GGA-PBEsol predicts that NdAl2Ge2 (space group P-3m1) has an average volume per atom of 21.2 Å³/atom. As measured, it has a volume of 21.57 Å³/atom (diffraction). PET-OMat-S (machine-learned potential) predicts that MoFe2B4 (space group Immm) has an average volume per atom of 8.3 Å³/atom. Measurements on MoFe2B4 (Immm) find a volume of 8.47 Å³/atom (diffraction). GGA-PBEsol predicts that Au3Ge2 (space group P-1) has an average volume per atom of 18.4 Å³/atom. MACE-MPA-0 (machine-learned potential) predicts that Ba2Pt2InSnGe4 (space group P4mm) has an average volume per atom of 24.0 Å³/atom. SG4 gives HfTa4C3N (space group Cm) an average volume per atom of 12.1 Å³/atom. PET-MAD-S 1.6 (machine-learned potential) predicts that Ti2V3Mo2 (space group C2/m) has an average volume per atom of 15.0 Å³/atom. GGA-PBEsol gives A15 V3Pd an average volume per atom of 13.4 Å³/atom. Experimentally, V3Pd (Pm-3n) has a volume of 14.07 Å³/atom (diffraction). PET-OMat-S (machine-learned potential) gives SrZn2Ge2 (space group P4/nmm) an average volume per atom of 20.9 Å³/atom. MACE-MPA-0 (machine-learned potential) predicts that HfZrRuSi2 (space group C2/m) has an average volume per atom of 16.8 Å³/atom. GGA-PBEsol predicts that ZrNi3Ge2 (space group P6_3/mmc) has an average volume per atom of 13.6 Å³/atom. AM05 predicts that Li2BeGeSe4 (space group I-4) has an average volume per atom of 21.7 Å³/atom. GGA-PBEsol predicts that AgInTe2 (space group P21) has an average volume per atom of 33.1 Å³/atom. Experiment gives AgInTe2 (I-42d) a volume of 33.02 Å³/atom (diffraction). r²SCAN predicts that InAl2B2As5 (space group Cm) has an average volume per atom of 19.8 Å³/atom. PET-OMat-S (machine-learned potential) predicts that ScNi2P2 (space group I4/mmm) has an average volume per atom of 13.1 Å³/atom. GGA-PBEsol gives Au4InSb3 (space group Cm) an average volume per atom of 21.6 Å³/atom. PET-MAD-S 1.6 (machine-learned potential) gives PdTl2Br2Cl4 (space group I4/mmm) an average volume per atom of 27.5 Å³/atom. GGA-PBEsol gives Sc2FeSi2 (space group C2/m) an average volume per atom of 15.8 Å³/atom. PET-OMat-S (machine-learned potential) gives YNi4Sb2 (space group P4_2/mnm) an average volume per atom of 16.3 Å³/atom. SevenNet-0 (machine-learned potential) predicts that CePt3B (space group Pm-3m) has an average volume per atom of 17.0 Å³/atom. r²SCAN predicts that Sc3CuZn3Si2 (space group P-62m) has an average volume per atom of 16.2 Å³/atom. DFT-LDA gives PtSbAs (space group P2_13) an average volume per atom of 19.6 Å³/atom. GGA-PBEsol gives RuRh3 (space group I4/mmm) an average volume per atom of 13.4 Å³/atom. GGA-PBEsol gives t-zirconium oxide an average volume per atom of 11.1 Å³/atom. In experiments on it, the volume is 11.13 Å³/atom (diffraction). BEEF-vdW predicts that Ti3Fe2Al (space group P4/mmm) has an average volume per atom of 14.0 Å³/atom.